Computed values

1. MnFe2Ni (I4/mmm), +1% (001) biaxial strain: r2SCAN (remark: doubtful: it relaxed to a cell whose proportions differ from the given one's by over 8%) total magnetic moment per atom 2.44 Bohr magnetons per atom
2. LaSeO (Cmce): PBEsol E_form -2.63 eV/atom
3. Mg4ZnCdS6 (C2/m): HSE06 (remark: without LO-TO splitting) top zone-centre optical mode 379 1/cm
4. NaBiHf2O6 (R3), +3% uniaxial strain along [11-20], other dimensions held: r2SCAN average nearest-neighbor distance ⟨d_NN⟩ 2.119 Å, shortest Na–X distance (X in the first shell) 2.526 Å, d_max from Na to its first coordination shell 2.638 Å
5. HfVAl2 (I4/mmm): PET-MAD-S 1.6 (machine-learned potential) (remark: without LO-TO splitting) top zone-centre optical mode 312 1/cm
6. CaMgPCl (R-3m): rVV10 volume 23.7 Å3/atom
7. HfMnAu4 (P4/mmm): MS-B86bl total magnetic moment per atom 0.69 Bohr magnetons per atom
8. W2Ta3 (C2/m): r2SCAN volume 17.0 Å3/atom
9. MgZrCu4 (F-43m): r2SCAN volume 14.3 Å3/atom
10. Ba2Zn2Sb2O (P63/mmc): r2SCAN E_form -1.33 eV/atom
11. PtNi2Pb (I-4m2), at the lattice parameters of PtNi2Ga: PBEsol+SOC total magnetic moment per atom 0.00 Bohr magnetons per atom
12. CsH2N (P21/m): TPSSh computed direct gap E_g,dir 3.214 eV
13. Sr2AuO2Br (R-3m): PET-OMAD-S (machine-learned potential) lowest zone-center optical phonon frequency (negative if imaginary) 49.79 1/cm, mean κ_lat (T = 300 K) 3.069 W m-1 K-1, κ_L perpendicular to c at room temperature 3.402 W m-1 K-1, κ_L along the c axis at room temperature 2.402 W m-1 K-1, orientation-averaged phonon thermal conductivity at room temperature for isotopically pure material 3.083 W m-1 K-1
14. Sr3SiO (Imma): r2SCAN+D3(BJ) hole eff. mass (directional harmonic avg.) 0.129 m₀
15. Fe2Pt2Al (C2/m): PBEsol volume 13.4 Å3/atom
16. scrutinyite (PbO2), [001], [100] shear strain component = +2.4%: PET-MAD-S 1.6 (machine-learned potential) (remark: without LO-TO splitting) top zone-centre optical mode 621 1/cm; vs experiment: unstrained PbO2 (P42/mnm): highest zone-centre phonon = 653 cm⁻¹ (Raman)
17. Sn2AsS (R-3m), -2.4% strain applied along the [11-20] axis: r2SCAN lowest zone-center optical phonon frequency (negative if imaginary) -43.27 1/cm
18. ordered Mg0.5Zn1.5Pt (P6/mmm): mBEEF density of states within about 0.2 eV of the Fermi energy 0.297 states/eV per atom
19. BeZnSnSiAs4 (I-4): r2SCAN computed direct gap E_g,dir 1.400 eV
20. SrCO3 (R3m): optB88-vdW computed electronic band gap 4.51 eV
21. Li2NaTaS4 (P-42m), +4.5% (001) biaxial strain, out-of-plane dimension fixed: PBEsol ε(0) 3.8
22. AuZrPO5 (C2/c): HSE06+BSE E_B of the lowest-lying direct exciton 1.083 eV, lowest dipole-allowed exciton energy 2.958 eV, n(589 nm) with excitonic effects 2.090
23. NaLi2I3Br6 (C2/m): PBEsol (remark: doubtful) ε(0) 11.5
24. MgZn2Se3 (I-4m2), -2% biaxial strain in the (001) plane: r2SCAN strain perpendicular to the (001) plane 2.364 %